First-principles data

When KSr2Ni5Ge5 (space group P4/mmm, tetragonal) is calculated with HSE06, the calculated band-gap energy is 0.00 eV. We ran r2SCAN on ReSiB (space group I4mm) and found that its incompressibility is 285 GPa. When Fe3Zn3B (space group Pm, monoclinic) is calculated with r2SCAN, the maximum local magnetic moment is 2.43 μB, the μ_0M_s is 0.91 T and the modulus of the electron spin polarization P(EF) is 27 %. We ran r2SCAN on a neutral La vacancy in LaPt2B (space group P6222) and found that its net magnetic moment of the vacancy supercell relative to the pristine supercell is 0.00 μB. When Na2AgAl13Te20 (space group P1) is calculated with r2SCAN, the mass density is 4.35 g cm⁻³, the E_hull (compound itself excluded from the hull) is 19 meV per atom and the cohesive energy of the solid is 3.30 eV/atom. We ran r2SCAN on Nb12N13 (space group P63/m, hexagonal) (remark: the magnetic order is undecided) and found that its total magnetic moment per atom is 0.03 μB per atom. We ran r2SCAN on a neutral O vacancy in MgTiGe3O9 (space group R-3) (O-rich) and found that its E_f is 4.66 eV. When the (10-10) surface of Zr2N2Te (space group P63/mmc) is calculated with r2SCAN+rVV10, the vacuum work function is 4.50 eV. In experiments on Ag (Fm-3m), the bulk modulus is 101.2 GPa (single crystal, from literature single-crystal elastic constants). We ran r2SCAN on Ag (space group Fm-3m) and found that its incompressibility is 103 GPa. When BN (F-43m) is measured, the density is 3.487 g/cm³ (c-BN, 298 K). When BN (hexagonal (h-BN), P63/mmc) is measured, the smallest direct gap is 6.45 eV (film, doped, 300 K, photocurrent excitation spectroscopy). When BN (space group F-43m) is calculated with HSE06, the calculated minimum direct band gap is 10.65 eV and the mass density is 3.54 g cm⁻³. When Fe3CoB4 (space group Pmm2, orthorhombic) is calculated with r2SCAN, the incompressibility is 258 GPa. We ran PBEsol on CaAg2CrO5 (space group I4/mcm) and found that its atomic volume is 13.7 A^3/atom. We ran HSE06 on Na8GdGa6Ge5O24(CH4)(BH4) (space group P2) and found that its calculated band-gap energy is 4.92 eV. When K2Ra2BaO4 (space group R-3m, rhombohedral) is calculated with r2SCAN, the ΔHf is -2.10 eV/atom. When the VNiB3(170) surface (space group Cmcm, orthorhombic) (no spin) is calculated with PBEsol, the vacuum work function is 5.02 eV. When perovskite Mn2FeSbO6 is calculated with r2SCAN+U, the incompressibility is 186 GPa. When the Na3SbS4(10-1) surface (space group C2, monoclinic) is calculated with LDA, the E_surf is 0.31 J m⁻². When HfZrBeGe3Se (space group P4/nmm, tetragonal) is calculated with r2SCAN, for its lowest face, the γs is 0.30 J m⁻² and the work function is 4.79 eV. When MnRh2Al4 (space group R-3m) is calculated with r2SCAN, the total magnetic moment per atom is 0.00 μB per atom. When GeS2 (phase not stated) is measured, the band gap is 3.4 eV. We ran PBE0 on GeS2 (space group I213, cubic) and found that its DFT-PBE0 energy gap Eg is 4.46 eV. When Cs2CaLu4Te8 (space group Pmma) is calculated with HSE06, the calculated minimum direct band gap is 1.67 eV and the calculated SOC-corrected band gap is 1.33 eV. When the (11-20) surface of Sn4TeS3 (space group R3) is calculated with r2SCAN+rVV10, the E_surf is 0.33 J m⁻². When CsScWO3F4 (space group P1) is calculated with r2SCAN+rVV10, the mass density is 4.85 g cm⁻³, the E_hull (compound itself excluded from the hull) is 47 meV per atom and the cohesive energy of the solid is 5.81 eV/atom. We ran r2SCAN on Pt2Ti9N8 (space group I4/mmm, tetragonal) and found that its incompressibility is 260 GPa. We ran r2SCAN on Y2MgRe3 (space group P63/mmc, hexagonal) and found that its total magnetic moment per atom is 0.00 μB per atom. We ran r2SCAN+U+rVV10 on Ni3(Se2O7)(SeO4)2 (space group C2/c, monoclinic) (remark: the magnetic order is undecided) and found that its total magnetic moment per atom is 0.00 μB per atom. In experiments on MnBi (P63/mmc), the ordered moment is 4.18 μB (for Mn, 10 K, neutron powder diffraction) and the saturation magnetisation is 0.77 T (NiAs type, 300 K). When NiAs-type MnBi is calculated with r2SCAN+rVV10, the maximum local magnetic moment is 4.08 μB, the μ_0M_s is 0.96 T, the modulus of the electron spin polarization P(EF) is 14 % and the energy by which FM order is favored over the best competing order is 100 meV per magnetic atom. When NiZr7Te14 (space group P3, trigonal) is calculated with r2SCAN, the total magnetic moment per atom is 0.00 μB per atom. When YBi3O6 (space group R3, rhombohedral) is calculated with r2SCAN, the total magnetic moment per atom is 0.00 μB per atom. When TiTaSi2 (space group P21/m, monoclinic) is calculated with PBEsol, the atomic volume is 14.7 A^3/atom. We ran r2SCAN on IrAg53Au6Zn20 (space group R3m, rhombohedral) and found that its ΔHf is -0.02 eV/atom. We ran r2SCAN on NiIrSb2 (space group Pnnm) and found that its total magnetic moment per atom is 0.00 μB per atom.